First-principles data

crystal  symmetry  case  lab value  functional  calculated band gap [eV]
ordered Zr0.5Ti0.5As  R3m  -  -  HSE  0.00
OsRu2Pd4  C2/m  -  -  DFT-LDA  0.00
SrIr2As2  I4/mmm  -  -  DFT-LDA  0.00
ZrTaNi2Ge4  P4mm  -  -  HISS  0.00
cubic cerium dioxide  -  (111) slab, thickness t = 15.6 Å  bulk CeO2 (fluorite, Fm-3m): band gap = 3.23 eV (diffuse reflectance)  TASK  2.44
Cu3Si2  R-3m  -  -  HSE  0.00
SrCuInSe3  P21/m  (010) slab, thickness t = 6.1 Å  -  HSE  1.77
Hf5TaRu6  Immm  -  -  SG4  0.00
BaPb3  -  (0001) slab, approximately 14 Å thick  -  HISS  0.00
TiPt2Al  -  (110) slab, around 8 angstroms thick, outermost aluminum swapped out for tin  -  HSE12s  0.00
Sc4AsTe3  I4/mmm  (100) slab, thickness t = 11.4 Å  -  r2SCAN+SOC  0.00
Ti3ZnN  P63/mmc  (10-10) slab, thickness t = 9.8 Å  -  HSE  0.00
ScAlTa2O8  Cmmm  (010) slab, thickness t = 10.1 Å  -  HSE  3.72
HgAs2  I4122  -  -  HSE  0.00
HfNiGe2  Pmn21  (100) slab, thickness t = 3.9 Å  -  r2SCAN+rVV10  0.00
BaCu2Sb2  P4/nmm  (100) slab, thickness t = 9.3 Å  -  DFT-LDA  0.00
IrRh2In3  -  (010) slab, around 13 Å thick, {110} surface in the parent cubic setting, substitutional Zn on the outermost In sites  -  HISS+SOC  0.00
Zr4NiCu  I422  (100) slab, thickness t = 9.8 Å  -  HSE  0.00
Ta4Mo  -  (100) slab, around 11 Å thick, {210} surface in the parent cubic setting, substitutional Zr on the outermost Ta sites  -  GGA-PBEsol  0.00
ScTaRuFe  F-43m  (110) slab, thickness t = 6.6 Å  -  r²SCAN  0.00
chalcopyrite BeGeAs2  -  (110) slab, thickness t = 11.4 Å  -  HSE  0.89
Ti5Pd3  P4/mmm  (110) surface, 10.2 Å film  -  GGA-PBEsol  0.00
BaCdOS  -  (11-20) slab, with a thickness of about 8 Å, orientation given in the ordered crystal's own axes  -  r²SCAN  2.57
ThSi2-type yttrium disilicide  -  -  YSi2 (phase not stated): band gap = 0 eV (metallic, no gap)  HSE  0.00
MgCdSTe  R3m  (11-20) surface, 8.6 Å film  -  HSE  2.53
RbKBrI  P4/mmm  (110) surface, 6.9 Å film  -  HSE06+D3(BJ)  5.09
ordered Zn0.5Hg0.5Se  Cm  -  -  PBE0  1.50
La3Au2As4  C2/m  -  -  DFT-LDA  0.00
Sr4IrRuO8  Cmmm  -  -  BLYP  0.00
MgInSnBi  -  (110) slab, thickness: approx. 7 Å, indexing: ordered cell, substitution: Tl for outermost In  -  r²SCAN  0.00
Mg2ZrRh  I4/mmm  -  -  GGA-PBEsol  0.00
MgIrCoAl  F-43m  -  -  HSE  0.00